Calculations on interstitial H in NdMg2 in Fd-3m with r2SCAN meta-GGA (remark: 4f moments left out) yield a H–host binding energy for a single guest atom of 0.48 eV, a relaxation volume of one H interstitial of 3.1 Å^3 and a change in total magnetization of the cell upon insertion of one H atom of 0.00 μB.
Experiment gives Tl3AsSe3 (R3m) a band gap of 1.3 eV. Calculations on Tl3AsSe3 in R3m with HSE06 hybrid DFT yield a computed smallest direct gap of 1.27 eV.
With the study of doping limits (r2SCAN, against HSE06's band edges), we obtain for KInO2 in R-3m a VBM-referenced Fermi energy at the hole-doping limit of 0.70 eV and a depth of the n-type pinning level below the bottom of the conduction band of -0.52 eV.
Calculations on the (110) surface of BaPtSi in P213 with r2SCAN meta-GGA yield a work function Φ of 2.1 eV.
Calculations on the Σ3(111) grain boundary in vanadium with segregated nitrogen with our DFT code (PBE) yield a solute segregation energy of -0.396 eV per solute, an embrittling potency of the solute of -0.698 eV per solute, a weakest-bound solute segregation energy of -0.396 eV and an excess volume per GB area ΔV/A of 0.215 Å.
Calculations on iridium coated in turn with Ni1, Co2, Pd1 and Au1 (strain −1%) with spin-polarised PBEsol yield an electron work function of 5.25 eV.
With HSE06 hybrid DFT, we obtain for rock-salt MgS in Fm-3m a computed energy band gap of 3.8 eV.
With r2SCAN+rVV10, we obtain for Gd2Sb in I4/mmm an average volume per atom of 29 A^3/atom.
Calculations on Si: silicon with 1 Ge and 1 Sb added, and 3 Si removed, in charge state −1, structure 044b9d with our DFT code (PBEsol) yield an energy difference ΔE with respect to the starting configuration of -0.70 eV.
As measured, BaZrS3 (Pnma) has a band gap of 1.83 eV (distorted perovskite, powder, diffuse reflectance and transmittance). Calculations on perovskite BaZrS3 in Pnma with r2SCAN+rVV10 yield a computed energy band gap of 1.3 eV.
With HSE06 hybrid DFT, we obtain for Mo2U4Na3CsO20 in P-1 a computed smallest direct gap of 3.68 eV.
With r2SCAN+rVV10, we obtain for the (211) surface of BaAcTl2 in Fm-3m a γ_surf of 0.7 J m⁻².
With r2SCAN meta-GGA, we obtain for RuCaSi in P4/nmm a magnetic moment per atom of 0.0 μ_B/atom.
With HSE06, with the vacuum from r2SCAN+rVV10, we obtain for the (0001) surface plane of Ga2MgSe4 in R-3m an ionisation energy (IE) of the most stable crystal face calculated with HSE06 of 5.57 eV and an electron affinity χ calculated with HSE06 of 4.20 eV.
With our DFT code (PBEsol), we obtain for MgO: MgO with 2 B and 1 H added, and 2 Mg removed, in charge state +1, structure 517162 an energy difference ΔE with respect to the starting configuration of -1.56 eV.
Calculations on the (001) surface plane of IrOsHoP2 in P4/nmm with RPBE yield an E_ads(N) from RPBE of 0.62 eV, an E_ads(O) from RPBE of 0.56 eV and a RPBE adsorption energy of N relative to that of O of 0.06 eV.
With r2SCAN+rVV10, we obtain for RhAsO4 in I41md a computed energy band gap of 0.2 eV.
With r2SCAN meta-GGA, we obtain for Rh5K2B4 in Fmmm a computed energy band gap of 0.0 eV.
With r2SCAN meta-GGA, we obtain for DyMg3 in Fm-3m a density of 4.04 g/cm3, an energy above the lowest-energy combination of other phases of -22 meV/atom and a N(EF) of 0.46 per eV per atom.
With r2SCAN meta-GGA, we obtain for Cs2Li7Pt14 in P-6 a formation energy per atom of -0.5 eV per atom.
Calculations on Os4ZrCe in P-3m1 with DFT (PBE) yield a density of 15.50 g/cm3, an energy above the lowest-energy combination of other phases of 21 meV/atom, an atomization energy per atom of 7.65 eV per atom and a N(EF) of 1.00 per eV per atom.
With r2SCAN meta-GGA, we obtain for the (10-11) surface plane of AuCaSi in P-6m2 a γ_surf of 0.7 J m⁻².
With r2SCAN+rVV10, we obtain for Ce7N8Te2 in C2/m an average volume per atom of 19 A^3/atom.
With r2SCAN meta-GGA, we obtain for Bi2NiEr2 in P-4m2 an average volume per atom of 26 A^3/atom.
In the lab, LaS (Fm-3m) shows a formation enthalpy of -456 kJ/mol, or -2.363 eV/atom (298 K). With r2SCAN meta-GGA, we obtain for B2 LaS a formation energy per atom of -2.1 eV per atom.
Calculations on InP with 1.2×10¹⁵ cm⁻³ Cd at +0.52% strain with VASP (PBEsol) (remark: the next with an even envelope) yield an energy gap to the next level of 21.4 meV.
With r2SCAN+rVV10, we obtain for HfOSe in P4/nmm a formation energy per atom of -2.6 eV per atom.
With r2SCAN energies of spin-polarised determinants, we obtain for the +1 charge state of ClV with three tin atoms in back positions in 3C-SiC strained by (+0.4, −2, −2)% a singlet energy relative to the triplet of 0.073 eV.
With r2SCAN+rVV10, we obtain for the (001) surface plane of β-VO5P in Pnma an IE (semilocal DFT) of 7.89 eV and an electron affinity Eea calculated with a semilocal XC functional of 5.86 eV.
In experiments on PtV3 (Pm-3n), the volume is 13.89 Å³/atom (diffraction). Calculations on Cr3Si-type PtV3 with DFT (PBE) yield an average volume per atom of 14 A^3/atom.
With r2SCAN meta-GGA, we obtain for Nb2Ta3As4 in Cm a formation energy per atom of -0.7 eV per atom.
With our DFT code (LDA), we obtain for Br-terminated Si-face 3C-SiC(111) under −2.3% strain (remark: counted from the hydrogen-terminated face) a change in surface stress (Δf) of -10.9 N/m.